DFT results

When hexagonal RbVCl3 (P63/mmc) is calculated with r2SCAN+rVV10, the E_f is -2.05 eV atom⁻¹.

We ran r2SCAN+rVV10 on Cs2SiSb2 (Ibam) and found that its E_f is -0.46 eV atom⁻¹.

When hexagonal CsSi2O3N (P6322) is calculated with r2SCAN+rVV10, the E_f is -2.40 eV atom⁻¹.

We ran r2SCAN on LiGaF4 (Cmmm) and found that its E_f is -3.00 eV atom⁻¹.

When CH3SCl5 (P-1) is calculated with r2SCAN+D4, the E_f is -0.35 eV atom⁻¹.

When orthorhombic NaLiCrO4 (Cmcm) is calculated with r2SCAN, the E_f is -2.08 eV atom⁻¹.

When triclinic Y2Hf5O13 (P1) is calculated with PBE, the E_f is -3.46 eV atom⁻¹.

When monoclinic TlLu3Sc4O12 (Pm) is calculated with r2SCAN, the E_f is -3.43 eV atom⁻¹.

When tetragonal lead tetrafluoride (PbF4) (I41/a) is calculated with PBE, the E_f is -1.83 eV atom⁻¹. As measured, PbF4 (I4/mmm) has a formation enthalpy of -930.7 kJ/mol (298 K).

We ran r2SCAN on L21 Rh2MnSi and found that its E_f is -0.74 eV atom⁻¹.

We ran r2SCAN on alpha-titanium monoxide (C2/m) and found that its E_f is -2.75 eV atom⁻¹. As measured, it has a formation enthalpy of -542.6 kJ/mol (298 K, Kubaschewski thermochemical tables).

When hexagonal Li10N3Br (P-6m2) is calculated with r2SCAN, the E_f is -0.64 eV atom⁻¹.